Calculated properties

DFT (PBEsol) predicts that Pb2ZrTiO6 (R3m) (-1.6% biaxial strain in the (0001) plane) has an effective mass of electrons of 1.07 m_e.
PBE+D3(BJ) gives ordered W₀.₅Mo₀.₅S₂ (P6̄m2, #187) (at 1.5 GPa) a ΔV/V of -2.559 %.
DFT (PBEsol) gives a two-dimensional structure of HAlO₂ (-1.2% uniaxial strain in its plane, at right angles to a shortest lattice vector) an IP of 5.7 eV.
DFT (PBEsol) gives NbW₂ (P3̄m1, #164) an a-axis lattice constant of 4.509 Å, a length of lattice vector c of 2.757 Å, a volumetric mass density of 15.75 g/cc and a mean distance to the closest neighbouring atom of 2.756 Å.
DFT (LDA) gives ScSbTe₃ (Cm, #8) (at 1 GPa) a volume of 28 Å3/atom.
DFT (r2SCAN) predicts that CsCl-type ruthenium aluminide (-1.2% uniaxial strain along [001]) has an electronic density of states near the Fermi level (within about 0.2 eV) of 0.764 states/eV per atom and a mean Fermi velocity ⟨vF⟩ of 5.723 10⁵ m/s.
DFT (PBE) predicts that PdAu7 (Cmmm) (remark: doubtful: it includes the strain energy of another functional's geometry) has an E_f of 0.0 eV per atom.
PET-OMat-S (machine-learned potential) gives MnCuTe₂ (P3̄m1, #164) a volume of 22 Å3/atom.
DFT (r2SCAN) predicts that InAlO₃ (Pm3̄m, #221) has a volume of 10 Å3/atom.
DFT (PBEsol) gives Ge3SiO8 (R-3) (+2.4% biaxial strain in the (0001) plane) an a-axis lattice constant of 6.680 Å, a length of lattice vector c of 8.058 Å, a volumetric mass density of 5.983 g/cc, a mean distance to the closest neighbouring atom of 1.879 Å, a shortest center-to-vertex distance in the Ge coordination polyhedron of 1.920 Å and a distance from Ge to its farthest first-shell neighbor of 1.985 Å.
DFT (PBE) gives AgSbV2O6 (R3) an electronic density of states near the Fermi level (within about 0.2 eV) of 0.636 states/eV per atom, a spin polarisation near the Fermi level of 100 % and a largest on-site spin moment of 1.263 μ_B.
rVV10 gives SiSeBr2 (C2/m) a volumetric mass density of 4.101 g/cc, a mean distance to the closest neighbouring atom of 2.377 Å, an a-axis lattice constant of 14.89 Å, a b-axis length of 3.350 Å, a length of lattice vector c of 9.645 Å and an interaxial angle β in the conventional cell of 116.1 °.
MACE-MPA-0 (machine-learned potential) gives NaLiAl2O4 (Pc) (remark: without LO-TO splitting) a highest Γ-point phonon frequency of 839 cm^-1.
PBE+D3(BJ) gives nevskite (bismuth monoselenide) (-0.8% biaxial strain in the (0001) plane) an energy difference ΔE with respect to the unstrained lattice of 0.979 meV/atom and a ⟨σ∥⟩ (tension positive) of -0.629 GPa.
MACE-MPA-0 (machine-learned potential) predicts that LaSc₂AlO₆ (R32, #155) has a lowest optical phonon frequency at Γ (imaginary shown as negative) of -175.8 cm^-1.
rev-vdW-DF2 gives epsilon-GaTe (P-6m2) a bulk modulus of 25 GPa. Experiment gives GaTe (C2/m) a bulk modulus of 36.1 GPa (high-pressure diffraction).
PBE+U gives CdMnTi2O6 (R3) a magnetic moment per atom of 0.5 μB per atom.
AM05 predicts that InAlPBi (R3m, #160) has a theoretical electronic band gap of 0.0 eV.
DFT (PBEsol) predicts that SnSi3 (Fmm2) (+3% uniaxial strain along [001], other dimensions held) has a lowest optical phonon frequency at Γ (imaginary shown as negative) of 95.79 cm^-1.
DFT (PBEsol) gives Lu₂ScAlO₆ (P4/mmm, #123) a bulk modulus of 196 GPa.
GFN1-xTB (tight binding) predicts that ordered BiTe₀.₅Se₀.₅ (P3m1, #156) (remark: without LO-TO splitting) has a highest Γ-point phonon frequency of 210 cm^-1.
DFT (PBEsol) predicts that Ga2AlP3 (I-4m2) (on the lattice of Ga2AlAs3) has a bulk modulus of 49 GPa.
revPBE gives ordered HfS₁.₇₅Se₀.₂₅ (P3m1, #156) an effective mass of electrons of 0.52 m_e.
DFT (r2SCAN) gives γ-molybdenum monocarbide (P6̄m2, #187) (remark: without LO-TO splitting) a highest Γ-point phonon frequency of 605 cm^-1.
PBEsol+D3(BJ) predicts that a sheet of Bi5SbTe9 (+1% biaxial strain in its plane) has an effective mass of electrons of 0.09 m_e.
DFT (PBE) gives Ni₆SbSe₂ (I4mm, #107) a volume of 14 Å3/atom.
DFT (PBE) gives Mg2NiAgSb2 (I-4c2) an E_f of -0.3 eV per atom.
r²SCAN+D3(BJ) predicts that Li₂Ag₄Se₃ (P3̄m1, #164) (remark: doubtful) has an electronic density of states near the Fermi level (within about 0.2 eV) of 0.090 states/eV per atom.
DFT (PBEsol) gives ScGa₂AlO₆ (R3, #146) (+1.2% uniaxial strain along [0001]) a volume of 10 Å3/atom.
DFT (LDA) gives V₂Te₃ (R3̄, #148) (-2% biaxial strain in the (0001) plane) a magnetic moment per atom of 0.7 μB per atom.
DFT (r2SCAN) predicts that Ru₂Co₂NiSi₁₀ (R3m, #160) (+2% biaxial strain in the (0001) plane) has a lattice strain Δd/d0 of the (0001) planes of -1.645 %.
PBE+D3 gives rhombohedral aluminium carbide (+1.6% biaxial strain in the (0001) plane) (remark: doubtful) an effective mass of electrons of 0.34 m_e.